DFT results

We ran revTPSS on lanthanum scandium oxide (LaScO3) (No. 161) and found that its volume is 13.5 Å³ per atom. When LaScO3 (Pnma) is measured, the volume is 13.31 Å³/atom (diffraction).
We ran DFT-PBEsol on NbTa4Ti2 (No. 2) and found that its volume is 17.3 Å³ per atom.
We ran rigid-ion Morse (force field) on high tridymite (silicon(IV) oxide) and found that its volume is 17.0 Å³ per atom. In experiments on SiO2 (P63/mmc), the volume is 15.23 Å³/atom (diffraction).
We ran DFT (r2SCAN) on PdTa2 (No. 69) and found that its volume is 16.7 Å³ per atom.